{"formula": "cubic YPd₄In₃", "sg": "Im3̄m, #229", "xc": "r2SCAN, from the optical spectrum", "intraband plasma frequency [eV]": 6.55}
{"formula": "delta-UO₃", "xc": "HSE06", "theoretical minimum direct energy gap [eV]": 3.63, "theoretical band gap with SOC [eV]": 2.39, "experimental value": "band gap = 2.17 eV (experimental value quoted from Idriss); UO3 (P21): band gap = 2.17 eV (experimental value quoted from Idriss)"}
{"formula": "tetragonal ZnIn₂P₂O₇", "sg": "P4̄2₁m, #113", "xc": "r2SCAN", "density [g cm⁻³]": 3.70, "ΔE vs. competing phases [meV/atom]": 94, "atomisation energy per atom [eV atom⁻¹]": 4.66}
{"formula": "rhombohedral SrHgTi₂O₆", "sg": "R3, #146", "xc": "an independent-particle absorption spectrum (r2SCAN, shifted to HSE06's gap)", "optical anisotropy Δn (589 nm)": 0.110, "n at 589 nm": 2.51, "theoretical blueshift of the optical absorption onset from the electronic band gap [eV]": 0.47}
{"formula": "monoclinic Na₂H(OH)", "sg": "P2₁/m, #11", "xc": "r2SCAN", "formation energy [eV atom⁻¹]": -0.96}
{"formula": "KPt2S3", "sg": "R-3m", "xc": "r2SCAN+rVV10", "total magnetic moment per atom [Bohr magnetons per atom]": 0.00}
{"formula": "hexagonal HfBeB", "sg": "P6₃/mmc, #194", "xc": "r2SCAN+rVV10", "density [g cm⁻³]": 9.83, "atomisation energy per atom [eV atom⁻¹]": 6.28, "density of states at the Fermi level [per eV per atom]": 0.314}
{"formula": "orthorhombic Li₂SiS₃", "sg": "Cmc2₁, #36", "xc": "time-dependent LDA", "position of the main maximum of −Im(1/ε) in TD-DFT [eV]": 18.2}
{"formula": "monoclinic CaMgPt₂O₆", "sg": "C2/m, #12", "case": "temperature: 300", "xc": "r2SCAN", "maximum directional lattice thermal conductivity at 300 K from the Boltzmann transport equation with r2SCAN [W/(m K)]": 23.89, "r2SCAN phonon thermal conductivity κ_ph in the direction of poorest heat conduction at 300 K [W/(m K)]": 5.29, "lattice thermal conductivity anisotropy κ_max/κ_min at 300 K (r2SCAN)": 4.5, "isotropic average of the lattice thermal conductivity tensor at 300 K without isotopic disorder (phonon Boltzmann equation, r2SCAN meta-GGA) [W/(m K)]": 17.43, "mean relative phonon linewidth at 300 K (r2SCAN) [%]": 0.9, "four-phonon contribution to the total scattering rate of heat-carrying phonons at 300 K (BTE, r2SCAN) [%]": 5}
{"formula": "trigonal ZnIn₂ZrS₅", "sg": "P3m1, #156", "xc": "r2SCAN+rVV10", "cell volume per atom [Å³/atom]": 23.9}
{"formula": "tetragonal SrIr₂Ge₂", "sg": "I4/mmm, #139", "xc": "PBEsol", "total magnetic moment per atom [Bohr magnetons per atom]": 0.00}
{"formula": "cubic La₃Cu₃P₄", "sg": "I4̄3d, #220", "xc": "r2SCAN", "total magnetic moment per atom [Bohr magnetons per atom]": 0.00}
{"formula": "orthorhombic CeZr₂O₆", "sg": "Immm, #71", "xc": "the Bethe-Salpeter equation (on r2SCAN's bands)", "E_b^BSE (lowest singlet exciton) [eV]": 0.553, "energy offset ΔE of the lowest optically bright exciton from the lowest singlet state [meV]": 276, "total oscillator strength f_tot of the first bright exciton [per nm³]": 0.31, "ΔE_ST [meV]": 100.1}
{"formula": "monoclinic K₃Cu₄S₄", "sg": "P2/m, #10", "xc": "r2SCAN+rVV10", "formation energy [eV atom⁻¹]": -0.80}
{"formula": "Ba2Pb", "sg": "Pnma", "xc": "a learned potential, at 300 K with vibrations, on a structure that the potential relaxed and DFT didn't", "volume at 300 K from a machine-learned potential including vibrational effects [Å³/atom]": 43.74}
{"formula": "Th2PNF2", "sg": "P4/nmm", "xc": "r2SCAN", "cell volume per atom [Å³/atom]": 17.5}
{"formula": "trigonal CdIBr", "sg": "P3m1, #156", "xc": "r2SCAN+D4", "remark": "without LO-TO splitting", "highest Γ-point phonon frequency [cm-1]": 147}
{"formula": "orthorhombic RaGe₂Br₆", "sg": "Cmmm, #65", "xc": "HSE06", "theoretical band gap [eV]": 0.92}
{"formula": "monoclinic Na₂TiO₃", "sg": "C2/m, #12", "xc": "r2SCAN", "density [g cm⁻³]": 3.60, "ΔE vs. competing phases [meV/atom]": 6, "atomisation energy per atom [eV atom⁻¹]": 5.22, "experimental value": "Na2TiO3 (phase not stated): density = 3.19 g/cm³"}
{"formula": "L10 CuAu", "xc": "PBEsol", "density [g cm⁻³]": 15.23, "density of states at the Fermi level [per eV per atom]": 0.30, "experimental value": "CuAu (tetra-auricupride, P4/mmm): density = 15.03 g/cm³"}
{"formula": "trigonal TaW₂", "sg": "P3̄m1, #164", "xc": "PBEsol, Reuss's bound at 300 K", "Reuss lower bound on the bulk modulus at T = 300 K from GGA-PBEsol [GPa]": 278}
{"formula": "Sr3ThN3H", "sg": "Pm-3m", "case": "temperature: 300", "xc": "PET-OMat, anharmonic (SCPH), static frequency at 300 K, on a structure that the potential relaxed and DFT didn't", "static frequency of the lowest Γ-point optical phonon at 300 K from SCPH with a machine-learned potential [cm-1]": -80}
{"formula": "CuTe", "sg": "F-43m", "xc": "PBEsol", "logarithmically averaged phonon energy ħω_log [meV]": 6.3, "defect-free London length λ_L [nm]": 42, "ξ_0 (clean limit) [nm]": 559, "spread of SC gap Δ(k) over the FS [%]": 34, "electron–phonon coupling constant times mean square phonon energy [meV²]": 77}
{"formula": "orthorhombic Bi₂S₂IBr", "sg": "Pmm2, #25", "xc": "HSE06", "theoretical minimum direct energy gap [eV]": 1.96}